{"compound": "Ti3Ir2Ga3", "space_group": "No. 189", "method": "HSE06", "mean atomic volume [Å³ per atom]": 16}
{"compound": "γ-iron disilicide", "system": "+0.5% biaxial strain in the (111) plane", "method": "MACE-MPA-0 (machine-learned potential)", "mean atomic volume [Å³ per atom]": 13, "measured": "unstrained FeSi2 (P4/mmm): volume = 12.47 Å³/atom (diffraction)"}